Crystal, Space group, System, experiment, Theory, Remark, Volume per atom [A^3/atom]
Sn3O, P312, -, -, DFT-PBEsol, -, 22
cubic CsPbF3, Pm-3m, -1% uniaxial strain along [001], unstrained CsPbF3 (Pm-3m): volume = 22.12 Å³/atom (diffraction), CHGNet 0.3.0+D3(BJ) (machine-learned potential), -, 23
C15 ZrCr2, Fd-3m, -, volume = 15.65 Å³/atom (diffraction), MACE-MPA-0 (machine-learned potential), -, 15
WO3, P4/nmm, +3% uniaxial strain along [110], unstrained WO3 (P4/nmm): volume = 13.83 Å³/atom (diffraction), DFT-PBEsol, doubtful, 14
CsNaTa₂O₆, No. 123, -, -, SevenNet-l3i5+D3(BJ) (machine-learned potential), -, 13
Ga3AlO6, Cm, -2.4% uniaxial strain along [010], -, GFN1-xTB (tight binding), -, 11
MoIr, No. 187, -, MoIr (Pmma): volume = 14.64 Å³/atom (diffraction), PET-OMAD-S (machine-learned potential), -, 15
rhombohedral FeF₃, -, -1.5% biaxial strain in the (0001) plane, unstrained FeF3 (R-3c): volume = 12.98 Å³/atom (diffraction), PET-OMat-S (machine-learned potential), -, 13